1. BaS2 (space group C2/c), Se incorporated on the S sublattice, 1 in 16: HSE06@PBE calculated largest energy gap near the Fermi level 2.508 eV, calculated gap between the highest occupied and lowest unoccupied levels 2.508 eV [experimental value: BaS2 (C2/c): band gap = 2.72 eV (nanostructure, diffuse reflectance)]